| compound | symmetry | case | experimental value | method | remark | result |
|---|---|---|---|---|---|---|
| MgBeH4 | Pnma | - | - | r²SCAN | - | volume 9.8 Å³ per atom |
| NaCl-type CrTe | - | (110)-oriented surface | - | r²SCAN | - | surface energy 0.54 J/m² |
| Ba2HfNbTe6 | P21/m | - | - | r2SCAN+rVV10 | the magnetic order is undecided | largest atomic moment 0.91 μB; magnetisation 0.04 T; size of the spin polarisation at Fermi level 83 %; lead of parallel spins over the best other order 0.0 meV per magnetic atom |
| AuSbO | #54 | - | - | r2SCAN+rVV10 | - | formation energy -0.53 eV per atom |
| MgSb2S4 | #12 | - | - | r2SCAN+rVV10 | - | formation energy -0.71 eV per atom |
| PtAlNbO6 | P1 | - | - | r²SCAN | - | volume 10.4 Å³ per atom |
| LiMnAs | P4/nmm | - | - | r2SCAN+rVV10 | - | formation energy -0.70 eV per atom |
| Li2CdGe | #194 | (0001)-oriented surface | - | r2SCAN+D4 | - | surface energy 0.49 J/m² |
| LaB3O6 | C2/c | - | volume 10.53 Å³/atom (diffraction) | r2SCAN+rVV10 | - | volume 10.4 Å³ per atom |
| La2AlN3 | #36 | without spin polarization | - | r²SCAN | - | density 5.93 g/cm³; cohesive energy 5.81 eV/atom |
| MnInGaAlO6 | #1 | - | - | r²SCAN | - | magnetic moment 0.00 μB per atom |
| KMgZnSbTe | #62 | light: 638, lifetime: 1, gap: HSE06, bands: semilocal, shift: 0.62 | - | AMSET (on r2SCAN's bands) | with an input set by hand | mobility of electrons in the cell 61.3 cm²/(V s); mobility of holes in the cell 35.5 cm²/(V s) |
| SrBiCoSbO6 | Pbca | - | - | r2SCAN+U | - | magnetic moment 0.00 μB per atom |
| V3SeF7 | #15 | - | - | r2SCAN+U | not an altermagnet | spin polarisation of a current along its best direction 0.00 %; largest altermagnetic splitting 0.00 eV; mean altermagnetic splitting 0.000 eV |
| ordered ZrSb0.5P0.5 | #194 | - | - | r²SCAN | - | magnetic moment 0.00 μB per atom |
| NiBeSi | Cmce | - | - | r²SCAN | - | magnetic moment 0.00 μB per atom |